First-principles data

optB88-vdW predicts that cubic RbCaF3 has an isotropic shear modulus of 29.4 GPa, an isotropic Young's modulus of 74.7 GPa, an isotropic Poisson's ratio of 0.271, an elastic constant C11 of 118 GPa, an elastic constant C12 of 22.4 GPa and an elastic constant C13 of 22.4 GPa. Experiment gives RbCaF3 (Pm-3m) a shear modulus of 27.28 GPa (perovskite, 298 K, Hill average of measured single-crystal constants, ultrasonic pulse) and a Poisson's ratio of 0.27 (perovskite, 298 K, Hill average of measured single-crystal constants, ultrasonic pulse).
BEEF-vdW gives Br2 Hg3 Se2 (No. 12) a volume of 32.9 Å³ per atom. In experiments on Br2 Hg3 Se2 (C2/m), the volume is 28.79 Å³/atom (diffraction).
PBE0 gives delafossite CoPdO2 (No. 166) an elastic constant C33 of 652 GPa, an elastic constant C44 of 67.4 GPa and an elastic constant C66 of 108 GPa.
r2SCAN+rVV10 gives trigonal Se (P3221) a static permittivity of 12.0. As measured, Se (P3221) has a static permittivity of 8.5 (hexagonal, 300 K).
r2SCAN+D3 gives Fe2P-type Pt2Ge a lattice constant a of 6.694 Å and a lattice constant c of 3.531 Å. When Pt2Ge (P-62m) is measured, a = 6.68, c = 3.53 Å (Fe2P type).
r2SCAN-L gives RhSb3 (Im-3) a lattice constant a of 9.370 Å. In experiments on it, a = 9.229 Å (skutterudite, 298 K).
BLYP predicts that thenardite-type Cd2SiO4 has a bulk modulus of 99 GPa. In experiments on it, the bulk modulus is 119.2 GPa (single crystal, 298 K, single-crystal X-ray diffraction in a diamond-anvil cell to 9.51 GPa).
r2SCAN predicts that rock-salt LaP (No. 225) has a lattice constant a of 6.075 Å. As measured, it has a = 6.013 Å (diffraction).